{"compound": "antifluorite Li2Te", "system": "(111) surface plane, d_slab = 11.3 Å", "method": "vdW-DF-cx", "remark": "doubtful: it includes the strain energy of another functional's geometry", "γ_surf [J/m²]": 0.39}
{"compound": "BaLaGaO4", "space_group": "I4mm", "system": "(100) surface, 7.9 Å film", "method": "PBE", "valence band maximum below the vacuum level [eV]": 4.41}
{"compound": "zinc-blende InSb", "space_group": "F-43m, no. 216", "system": "(110) surface plane, d_slab = 11.5 Å", "method": "PBE", "remark": "doubtful: it includes the strain energy of another functional's geometry", "γ_surf [J/m²]": 0.35}
{"compound": "A15 Ti3Ir", "space_group": "Pm-3n, no. 223", "system": "substitutional Hf impurity at the Ti site, 16.7% Hf-doped", "method": "PBEsol", "density of states N(E) averaged over approximately EF ± 0.4 eV [states/eV per atom]": 1.226}
{"compound": "K4BePAs", "space_group": "R3m, no. 160", "method": "PBE", "enthalpy of formation [eV per atom]": -0.41}
{"compound": "rock-salt PbSe", "system": "(110) surface plane, d_slab = 8.7 Å", "method": "PBEsol", "average nearest-neighbor distance [Å]": 2.854, "distance between the top and bottom atomic planes of the slab [Å]": 6.367, "shortest interatomic distance [Å]": 2.849}
{"compound": "calcium magnesium antimonide (CaMg2Sb2)", "space_group": "P-3m1, no. 164", "system": "(10-11) surface plane, d_slab = 17.7 Å", "method": "PBE+D3", "valence band maximum below the vacuum level [eV]": 4.90}
{"compound": "NbMoS2Se2", "space_group": "P-6m2, no. 187", "method": "optB88-vdW", "remark": "doubtful", "density of states N(E) averaged over approximately EF ± 0.4 eV [states/eV per atom]": 0.427}
{"compound": "Al2PAs", "space_group": "P-4m2, no. 115", "system": "substitutional Zn impurity at the Al site (next to 4 P), site fraction 1/16", "method": "PBE", "a [Å]": 3.959, "c lattice constant [Å]": 11.30, "mean dopant–neighbour distance over the 4 closest atoms [Å]": 2.408, "relative change in mean atomic volume [%]": -0.075}
{"compound": "Al3Ir intermetallic", "space_group": "P63/mmc, no. 194", "system": "substitutional Mo impurity at the Al site, site fraction 1/36", "method": "r2SCAN", "density of states N(E) averaged over approximately EF ± 0.4 eV [states/eV per atom]": 0.313}
{"compound": "indium sulfide (InS)", "space_group": "R3m, no. 160", "system": "atomically thin sheet, 4 monolayers", "method": "r²SCAN+D3(BJ)", "remark": "doubtful", "valence band maximum below the vacuum level [eV]": 6.16}
{"compound": "3R-GaSe", "method": "PBE0@PBE", "calculated energy band gap [eV]": 1.90, "lab value": "band gap 2.0 eV"}
{"compound": "TiNbRu4Al2 intermetallic", "space_group": "R-3m, no. 166", "system": "substitutional Mo impurity at the Nb site, site fraction 1/4", "method": "r²SCAN+SOC", "remark": "doubtful", "density of states N(E) averaged over approximately EF ± 0.4 eV [states/eV per atom]": 0.368}
{"compound": "ScSb3Se2Te4", "system": "neutral vacancy on the Sb sublattice (site 3 of 3) in a sheet, periodic cell with 20 atoms", "method": "HSE06", "remark": "doubtful: the cell, or its vacuum, may be too small for this result", "calculated largest spacing between adjacent energy levels near the Fermi level [eV]": 0.988, "calculated electronic gap between occupied and empty levels [eV]": 0.364, "net magnetic moment of the simulation cell (spin only) [μ_B]": 1, "largest local spin magnetic moment μ_spin [μ_B]": 0.407}
{"compound": "titanium molybdenum carbide (TiMoC)", "space_group": "I-4m2, no. 119", "method": "LDA", "density of states N(E) averaged over approximately EF ± 0.4 eV [states/eV per atom]": 0.627}
{"compound": "SnGeTe2", "space_group": "Cm", "system": "(010) surface, 6.4 Å film", "method": "HSE03", "calculated Eg (direct) [eV]": 0.721}
{"compound": "GeAsSe", "system": "atomically thin sheet", "method": "PBE", "valence band maximum below the vacuum level [eV]": 5.64}
{"compound": "aluminum indium gallium arsenide (AlIn2GaAs4)", "space_group": "P-42m, no. 111", "system": "substitutional Fe impurity at the In site, site fraction 1/8", "method": "r2SCAN", "a [Å]": 5.839, "c lattice constant [Å]": 5.893, "mean dopant–neighbour distance over the 4 closest atoms [Å]": 2.445, "relative change in mean atomic volume [%]": -1.519}
{"compound": "B2 PdAl", "system": "(110) surface plane, d_slab = 10.8 Å", "method": "PBEsol", "WF [eV]": 4.84}
{"compound": "HfZrCN", "space_group": "R3m, no. 160", "system": "substitutional Bi impurity at the Zr site, 25% Bi-doped", "method": "PBE", "a [Å]": 3.320, "c lattice constant [Å]": 16.30, "mean dopant–neighbour distance over the 6 closest atoms [Å]": 2.467, "relative change in mean atomic volume [%]": 4.651}
{"compound": "HfSeTe", "space_group": "P3m1, no. 156", "system": "atomically thin sheet, 3 monolayers", "method": "PBEsol", "remark": "doubtful", "WF [eV]": 4.88}
{"compound": "hexagonal close-packed Y", "system": "(11-20) surface plane, d_slab = 3.6 Å", "method": "rev-vdW-DF2", "calculated energy band gap [eV]": 0.00, "lab value": "bulk Y (α, P63/mmc): band gap 0 eV (a metal, no gap)"}
{"compound": "sphalerite-type CdSe", "method": "PBEsol", "volume [Å³/atom]": 28.2, "lab value": "CdSe (P63mc): volume 28.05 Å³/atom (diffraction)"}
{"compound": "silver cobalt oxide (AgCoO2)", "space_group": "R-3m, no. 166", "system": "neutral vacancy on the O sublattice, periodic cell with 28 atoms", "method": "PBEsol", "average outward displacement of the defect's nearest neighbors [Å]": -0.207, "max. displacement of host atoms [Å]": 0.648}